GGA-PBE predicts that tetragonal LiZn4PBi2 (P4/mmm) (under an applied pressure of 4.5 GPa) has a volume of 24.9 Å^3/atom.

DFT-LDA predicts that CSi2 (P-3m1) has a D(E) averaged from about 0.2 eV below to about 0.2 eV above EF of 0.230 states/eV per atom.

r2SCAN meta-GGA gives cubic Mn6AlGaC2 (Fm-3m) (FM state) a magnetic moment of 1.67 μB/atom.

GGA-PBEsol predicts that a nanosheet of aurous bromide (in-plane uniaxial ε = +3%, ⊥ shortest lattice translation) has an electron affinity of 3.36 eV.

GGA-PBE predicts that trigonal Ga5AlSb6 (P3m1) (remark: doubtful: the gap is so narrow that the bands may be crossed or inverted) has a calculated smallest direct gap of 0.140 eV.

GGA-PBE predicts that Al7InN8 (Cmmm) has a volume of 9.1 Å^3/atom.

DFT-LDA predicts that monoclinic La3ScO6 (Cm) has a D_calc of 6.281 g/cm3, a mean nearest-neighbor separation of 2.208 Å, an a of 13.17 Å, a b lattice parameter of 3.897 Å, a c of 6.328 Å and an angle β between the conventional lattice vectors a and c of 114.7 °.

SevenNet-l3i5 (machine-learned potential) predicts that tetragonal TiTaMo6 (P4/mmm) (ε_[100] = +1%, uniaxial) has a volume of 16.1 Å^3/atom.

When SrO (Fm-3m) is measured, the smallest direct gap is 5.79 eV (at X, at an unstated temperature, by optical measurements, on a single crystal). r2SCAN meta-GGA gives NaCl-type strontium monoxide (under an applied pressure of 10 GPa) a calculated smallest direct gap of 3.720 eV.

GGA-PBE predicts that HfSiC2 (P63mc) has a volume of 13.1 Å^3/atom.

GGA-PBEsol gives orthorhombic CoPt2Ni (Pmmm) (+1.5% (100) biaxial strain) a D(E) averaged from about 0.2 eV below to about 0.2 eV above EF of 1.179 states/eV per atom, a mean magnitude of the group velocity on the Fermi surface of 3.132 10⁵ m/s, a spin polarization around the Fermi energy of -51.33 %, a largest atomic spin magnetic moment of 1.912 μ_B, a strain energy per atom of 8.307 meV atom⁻¹ and an average in-plane stress (σxx + σyy)/2 (tensile > 0) of 6.845 GPa.

r2SCAN meta-GGA predicts that tetragonal PdPb2 (I4/mcm) (under an applied pressure of 1.5 GPa) has a D(E) averaged from about 0.2 eV below to about 0.2 eV above EF of 0.469 states/eV per atom.

When unstrained C (diamond, Fd-3m) is measured, the highest zone-centre phonon is 1332 cm⁻¹ (single crystal, T2g, Raman). GGA-PBEsol predicts that lonsdaleite (carbon) (P63/mmc) (+2% (0001) biaxial strain) (remark: without LO-TO splitting) has an ω_max(Γ) of 1268 cm-1.

PET-OMat-S (machine-learned potential) gives monoclinic Y3Sc2InN6 (Cm) ([100]–[010] shear strain: +4.5%) a strain energy per atom of 7.597 meV atom⁻¹ and a shear stress σs of 4.029 GPa.

RPBE gives Ta2O5 (Pmm2) a reciprocal of the direction-averaged inverse hole effective mass of 1.840 m_0.

In the lab, unstrained BiTe (P-3m1) shows a = 6.47 Å (298 K). In the lab, unstrained BiTe (tsumoite, P-3m1) shows a density of 8.16 g/cm³ (natural mineral, directly measured). PBE+D3(BJ) gives tsumoite (bismuth monotelluride) (-0.8% (0001) biaxial strain) an a of 4.391 Å, a c of 24.03 Å, a D_calc of 8.356 g/cm3, a mean nearest-neighbor separation of 3.095 Å, a d_min(Te–first shell) of 3.067 Å and a maximum first-shell Te–neighbour separation r_max of 3.244 Å.

GGA-PBEsol gives σ-Ta2Al (P42/mnm) (at 2.5 GPa) a D(E) averaged from about 0.4 eV below to about 0.4 eV above EF of 0.616 states/eV per atom.

GGA-PBE predicts that tetragonal Sr2ZrTiO6 (P4/mcc) has a ΔE relative to the I4/m configuration of 12.69 meV atom⁻¹.

GGA-PBE predicts that MoGeSi (P21/m) (+3% uniaxial strain along [100]) has a D(E) averaged from about 0.4 eV below to about 0.4 eV above EF of 0.155 states/eV per atom, a strain energy per atom of 10.64 meV atom⁻¹ and a uniaxial stress (tension positive) of 7.366 GPa.

MACE-MPA-0 (machine-learned potential) predicts that tetragonal GeZrSi2O8 (I-4) (remark: without LO-TO splitting) has an ω_max(Γ) of 896 cm-1.

vdW-DF-C09 gives tetragonal Ca2SO (P4/mmm) a second-order elastic constant C13 of 26.29 GPa, a second-order elastic constant C33 of 166.3 GPa, a second-order elastic constant C44 of 44.66 GPa, a ν_VRH of 0.203, an isotropic aggregate VP of 7.145 km/s and a polycrystalline transverse sound velocity of 4.362 km/s.

GGA-PBEsol predicts that cubic AlScO3 (Pm-3m) has a lowest zone-centre optic mode frequency (negative when imaginary) of -264.7 cm-1.

SevenNet-0 (machine-learned potential) predicts that trigonal ordered Cd0.5Zn0.5O (P3m1) (-1.5% (0001) biaxial strain) has a volume of 14.4 Å^3/atom.

r2SCAN meta-GGA gives cubic Bi2Os2O7 (Fd-3m) (+1.5% (001) biaxial strain) a volume of 12.9 Å^3/atom.

GGA-PBE gives hexagonal VTaSe4 (P-6m2) (biaxially strained by -3% in the (0001) plane, cell otherwise fixed) a magnetic moment of 0.15 μB/atom.

PET-OMat-S (machine-learned potential) gives rhombohedral Nb4ZrN5 (R-3m) a volume of 11.3 Å^3/atom.

optB88-vdW gives WC-type molybdenum monophosphide a D(E) averaged from about 0.2 eV below to about 0.2 eV above EF of 0.409 states/eV per atom, a mean magnitude of the group velocity on the Fermi surface of 5.920 10⁵ m/s, a Voigt–Reuss–Hill shear modulus of 133.4 GPa, an E_VRH of 330.8 GPa, a second-order elastic constant C11 of 335.9 GPa and a second-order elastic constant C12 of 115.8 GPa.

HSE06 hybrid DFT gives Y3Sc4InN8 (Pm) (at 1.5 GPa) a calculated band gap of 1.49 eV.

GGA-PBEsol gives perovskite caesium cadmium fluoride a volume of 17.8 Å^3/atom.

r2SCAN meta-GGA predicts that monoclinic Pb3Nb2SnO9 (Cm) has a mean distance between the Nb site and its first-shell neighbors of 1.986 Å.

GGA-PBEsol gives trigonal Cr2NbMoN4 (P3m1) (+1% (0001) biaxial strain) a lattice strain Δd/d0 of the (0001) planes of -0.477 %.

GGA-PBE predicts that CuMnSb (I-4m2) (+2% biaxial strain in the (100) plane) has a c of 6.175 Å, a D_calc of 6.907 g/cm3, a mean nearest-neighbor separation of 2.643 Å, a d_min(Cu–first shell) of 2.643 Å, a maximum first-shell Cu–neighbour separation r_max of 2.673 Å and a lattice strain Δd/d0 of the (100) planes of -1.681 %.